We ran MS2 on monoclinic Tl2CeP2S7 in P21/c and found that its formation energy per atom is -0.82 eV per atom.

Experimentally, KTaO3 (Pm-3m) has a formation enthalpy of -1408 kJ/mol (perovskite, powder, calorimetry). We ran HSE06 on KTaO3 in Pm-3m and found that its formation energy per atom is -2.74 eV per atom.

When bertrandite Be4Si2O7(OH)2 is calculated with rev-vdW-DF2, the formation energy per atom is -2.59 eV per atom.

When BeI2 (phase not stated) is measured, the formation enthalpy is -192.5 kJ/mol (298.15 K). We ran r2SCAN-L on BeI2 in I41/acd and found that its formation energy per atom is -0.63 eV per atom.

When α-NaFeO2-type KBiSe2 is calculated with r2SCAN+D4, the formation energy per atom is -0.92 eV per atom.

In experiments on ZnSnP2 (I-42d), the formation enthalpy is -0.224 eV/atom. When chalcopyrite ZnSnP2 is calculated with r2SCAN+rVV10, corrected for spin-orbit coupling, the formation energy per atom is -0.26 eV per atom.

We ran MS2 on β-LiGaO2 and found that its formation energy per atom is -2.06 eV per atom.

In the lab, Cr5B3 (I4/mcm) shows a formation enthalpy of -0.3225 eV/atom (tetragonal, 298 K). When tetragonal Cr5B3 in I4/mcm (on the r2SCAN structure) is calculated with RPA, the formation energy per atom is -0.40 eV per atom.

When hexagonal Laves phase HfAl2 is calculated with LAK, the formation energy per atom is -0.53 eV per atom.

In the lab, TiNi3 (P63/mmc) shows a formation enthalpy of -139.3 kJ/mol (hexagonal, 298 K). When D024 TiNi3 is calculated with MACE-MPA-0 (a learned potential that was trained on PBE), at its own relaxed structure and not DFT's, the formation energy per atom is -0.47 eV per atom.

In experiments on RuO2 (P42/mnm), the formation enthalpy is -305 kJ/mol, or -1.054 eV/atom. We ran BLYP on pyrite-type RuO2 and found that its formation energy per atom is -1.04 eV per atom.

When hexagonal EuAuSb in P63/mmc is calculated with AM05, the formation energy per atom is -0.86 eV per atom.